DFT results

PBE+D4 run on delta-gallium selenide, sheet, 2-layer-thick film finished: valence band maximum below the vacuum level = 5.54 eV [measured: GaSe (P-6m2): ionisation energy 5.4 eV (ultraviolet photoemission in ultrahigh vacuum)]